Simulation summary

| Compound | Space group | System | Functional | Computed energy band gap [eV] | experiment |
|---|---|---|---|---|---|
| BaCa7Nb8O32 | P1, no. 1 | - | G0W0 with spin-orbit coupling | 5.2 | - |
| Fe3Pd8 intermetallic | C2/m, no. 12 | - | r²SCAN | 0.0 | - |
| Li4UO5 (lithium uranium oxide) | I4/m, no. 87 | - | HSE06 | 4.0 | - |
| iridium(IV) sulfide | Pnma, no. 62 | - | G0W0 with spin-orbit coupling | 1.0 | optical gap = 0.9 eV (298 K) |
| Cs3AcF6 (cesium actinium fluoride) | P2_1/c, no. 14 | - | HSE06 | 7.5 | - |
| La3BeInS7 (lanthanum beryllium indium sulfide) | P6_3, no. 173 | - | HSE06 | 2.6 | - |
| CsZn4P3 (cesium zinc phosphide) | P4/mmm, no. 123 | - | r²SCAN | 0.4 | - |
| Ag2CdSnSe2S2 | C2 | - | HSE06 | 1.0 | - |
| delafossite AgInO2 | R-3m | - | DD-r²SCANH with spin-orbit coupling | 2.2 | optical gap = 1.9 eV (optical onset) |
| ZrGa12In8La11O48 | F222, no. 22 | - | r²SCAN | 0.2 | - |
| AlSi28C3 | I-43m, no. 217 | - | B3LYP | 0.0 | - |
| BeZn7Cd8Te12Se4 | P1, no. 1 | - | HSEsol | 1.8 | - |
| TaMoN | P4/nmm | - | LDA | 0.0 | - |
| AgAsSe2 | R-3m, no. 166 | - | HSE06 with spin-orbit coupling | 0.4 | AgAsSe2 (rocksalt (B1), Fm-3m): band gap = 0.9 eV |
| Sc4Si2N | Immm | - | r²SCAN | 0.0 | - |
| Sc2SbSe | Pmmn, no. 59 | - | r²SCAN+rVV10 | 0.0 | - |
| Pt8SrBa7Te8O48 | P312, no. 149 | - | r²SCANh | 3.6 | - |
| Al4SnBi2Te | I-42m | - | r²SCAN+rVV10 | 0.9 | - |
| Hf3Te (hafnium telluride) | I-4, no. 82 | - | HSE06 | 0.0 | - |
| Na2TeO3 | P21/c | - | evGW0 | 6.0 | - |
| spinel CdY2S4 | Fd-3m, no. 227 | - | r²SCANh | 2.2 | - |
| Pt6Ca8BNF48 | R-3, no. 148 | no spin | r²SCAN0 | 6.0 | - |
| Cr2Mn3Si3O12 | Ia-3d, no. 230 | - | r²SCAN+U | 3.3 | - |
| Ca2In intermetallic | Pnma, no. 62 | - | r²SCAN | 0.0 | - |